| formula | symmetry | case | functional | remark | result | measured |
|---|---|---|---|---|---|---|
| CsAlTiO4 | C2/m | - | r²SCAN+rVV10 | - | mean atomic volume 18.0 A^3/atom | - |
| manganese rhodium hydride (MnRhH2) | P4/mmm | - | r2SCAN meta-GGA | - | maximum local moment m_max 3.36 μB; saturation magnetisation μ_0M_s 0.00 T; Fermi-level spin polarization magnitude 0.0 %; FM stabilisation energy against the most favourable competing order -219 meV per magnetic atom | - |
| TbAuCd | P-62m | - | DFT (PBE) | - | shear modulus μ 25 GPa; Young's modulus 67 GPa | - |
| Li8Fe3Pd9 | R-3m | - | r2SCAN meta-GGA | - | mean atomic volume 13.6 A^3/atom | - |
| indium bromide (InBr) | Cmcm | - | DD-r²SCANH with spin-orbit coupling | - | calculated energy gap 1.51 eV | band gap 2.13 eV (an indirect exciton gap, at 2 K, by wavelength-modulated absorption, on a single crystal) |
| scandium nickel arsenide (Sc4NiAs) | P21/m | - | r2SCAN meta-GGA | - | maximum local moment m_max 0.26 μB; saturation magnetisation μ_0M_s 0.12 T; Fermi-level spin polarization magnitude 35 %; FM stabilisation energy against the most favourable competing order 9 meV per magnetic atom | - |
| nickel iron vanadium oxide (NiFeVO5) | C2/c | - | r2SCAN meta-GGA | - | calculated density 4.31 g/cm^3; energy relative to competing phases 43 meV per atom; E_coh per atom 5.44 eV/atom | - |
| CsPtAg | P4/mmm | - | r2SCAN meta-GGA | - | net spin moment 0.09 μ_B/atom | - |
| sodium manganese oxide (Na3Mn4O8) | C2/m | - | DFT (PBE) | - | formation enthalpy -1.68 eV/atom | - |
| ZnGaAsTe | Pmn21 | - | r²SCAN+rVV10 | - | net spin moment 0.00 μ_B/atom | - |
| W3BP2 | Fdd2 | - | DFT (PBE) | - | mean atomic volume 13.5 A^3/atom | - |
| potassium thallium manganese chloride (KTlMnCl6) | I-4 | - | r²SCAN+U | - | calculated density 3.36 g/cm^3 | - |
| lanthanum rhodium germanide (La2Rh3Ge5) | Ibam | compare: mixture | PBEsol against the same mixture | - | ΔE vs. competing-phase mixture (PBEsol) -13 meV per atom | - |
| magnesium vanadium oxide (MgVO3) | P-1 | - | r2SCAN meta-GGA | - | formation enthalpy -2.79 eV/atom | - |
| CeB4C2 | I4/mmm | - | DFT (PBE) | - | mean atomic volume 8.5 A^3/atom | - |
| rubidium magnesium chromium fluoride (Rb2MgCrF6) | Cmc21 | - | r²SCAN+U | the magnetic order is undecided | maximum local moment m_max 3.11 μB; saturation magnetisation μ_0M_s 0.33 T; FM stabilisation energy against the most favourable competing order 0.0 meV per magnetic atom | - |
| lithium beryllium fluoride (Li2BeF4) | Pnma | - | HSE06 hybrid DFT | - | calculated energy gap 11.02 eV | - |
| MnFeNiPt2 | Cm | - | r2SCAN meta-GGA | - | calculated density 13.51 g/cm^3; energy relative to competing phases 135 meV per atom; E_coh per atom 5.12 eV/atom; density of states at the Fermi energy 0.52 per eV per atom | - |
| nickel hydride (Ni2H) | P-3m1 | - | r2SCAN meta-GGA | - | formation enthalpy 0.03 eV/atom | NiH0.5 (alloy): formation enthalpy -2.2 kJ/mol (298 K, calorimetry) |
| lithium calcium hafnium oxide (Li2CaHfO4) | P2/c | - | r2SCAN meta-GGA | - | calculated density 5.41 g/cm^3; energy relative to competing phases 16 meV per atom; E_coh per atom 5.91 eV/atom | - |
| rubidium gold telluride (Rb3AuTe2) | R-3c | - | DFT (PBE) | - | calculated density 4.11 g/cm^3; E_coh per atom 2.59 eV/atom | - |
| FeF3 | P6322 | - | r2SCAN meta-GGA | - | maximum local moment m_max 3.99 μB; saturation magnetisation μ_0M_s 0.00 T; FM stabilisation energy against the most favourable competing order -166 meV per magnetic atom | FeF3 (Fd-3m): ordered moment 3.32 μB (for Fe, by neutron scattering); FeF3 (R-3c): saturation magnetisation 0.004 T (300 K) |
| hexagonal BaF2 | - | - | DFT (PBE) | - | mean atomic volume 17.7 A^3/atom | BaF2 (Fm-3m): volume 19.86 Å³/atom (diffraction) |
| Ir3Se5I | Cm | - | the learned potential PET-MAD, at its own relaxed structure and not DFT's | - | mean atomic volume of the MLFF-optimized structure 21.44 A^3/atom; MLIP formation energy (MLIP-relaxed structures) -0.311 eV/atom; formation energy with respect to competing phases, with relaxations and energies from the same ML interatomic potential 67 meV per atom | - |